r2SCAN+rVV10 predicts that monoclinic GeNb2Te4 (P2/m) has a volume of 26.3 Å³ per atom.

r²SCAN predicts that cubic CoScS (F-43m) has a volume of 14.3 Å³ per atom.

r²SCAN predicts that monoclinic LiBeAl3Si33C36 (Cm) has a volume of 10.3 Å³ per atom.

r²SCAN predicts that rhombohedral Ti3N2F2 (R-3m) has a volume of 10.8 Å³ per atom.

r²SCAN predicts that triclinic BiCmV6O18 (P1) has a volume of 15.4 Å³ per atom.

HSE06 gives hexagonal LaSeF (P6_3/mmc) a volume of 21.1 Å³ per atom.

r2SCAN+rVV10 gives Sr2LaAl3Sn2O12 (I41/acd) a volume of 12.8 Å³ per atom.

r²SCAN predicts that tetragonal Mn2FeCr5N8 (P4/mmm) has a volume of 9.0 Å³ per atom.

SCAN gives rhombohedral Al28SiC20 (R-3) a volume of 11.7 Å³ per atom.

r²SCAN predicts that orthorhombic Pt5Zn2Ge (Pbam) has a volume of 14.7 Å³ per atom.

HSE06 predicts that monoclinic TlInS2 (C2/c) has a volume of 29.4 Å³ per atom. As measured, TlInS2 (P63/mmc) has a volume of 23.43 Å³/atom (diffraction).

r²SCAN predicts that tetragonal CsBaSrLaMg8Al8N16 (I-4) has a volume of 12.8 Å³ per atom.

HSE06 predicts that trigonal BaNb2O6 (P-3) has a volume of 15.6 Å³ per atom. Measurements on BaNb2O6 (P21/c) find a volume of 13.86 Å³/atom (diffraction).

r2SCAN+rVV10 gives orthorhombic ordered Sr0.25Ca0.75Se (Cmmm) a volume of 26.9 Å³ per atom.

r²SCAN gives cubic RbK4Ba3Bi4Hf4O24 (P-43m) a volume of 14.5 Å³ per atom.

r²SCAN gives trigonal FeSi15H14 (P3) a volume of 14.6 Å³ per atom.

r²SCAN predicts that tetragonal Mg2ZnBeTe4 (I-4) has a volume of 29.4 Å³ per atom.

r²SCAN predicts that tetragonal SnGe2O6 (P4_2/mnm) has a volume of 10.2 Å³ per atom.

r2SCAN+rVV10 gives trigonal TlVSiO5 (P3_121) a volume of 16.3 Å³ per atom.

r²SCAN gives trigonal RhTi3V4S14 (P3) a volume of 18.3 Å³ per atom.

r²SCAN predicts that monoclinic Pt10Au3Zn3 (C2/m) has a volume of 15.3 Å³ per atom.

r2SCAN+U gives sigma-Ni2P2O7 a volume of 10.4 Å³ per atom. Experiment gives it a volume of 10.68 Å³/atom (diffraction).

r²SCAN gives tetragonal K8OsTa7O23N (P4mm) a volume of 12.7 Å³ per atom.

r²SCAN predicts that ZnAl4As4Te (I-4) has a volume of 24.0 Å³ per atom.

r²SCAN gives rhombohedral Ca3MoO6 (R-3) a volume of 13.8 Å³ per atom.

r2SCAN+U gives PtTi5O12 (F222) a volume of 11.6 Å³ per atom.

r2SCAN+rVV10 gives orthorhombic PdAg2Se (Cmcm) a volume of 18.1 Å³ per atom.

r²SCAN gives monoclinic K7La5H2O10 (C2/m) a volume of 18.9 Å³ per atom.

r²SCAN predicts that Sr3Ag9S8 (Pc) has a volume of 22.3 Å³ per atom.

r2SCAN+rVV10 predicts that orthorhombic Ni3B (Pnma) has a volume of 9.1 Å³ per atom. As measured, it has a volume of 9.48 Å³/atom (293 K, diffraction).

r²SCAN predicts that CrVO4-type TiSiO4 has a volume of 10.9 Å³ per atom.

r²SCAN gives monoclinic K2PdSi5S12 (C2/m) a volume of 28.0 Å³ per atom.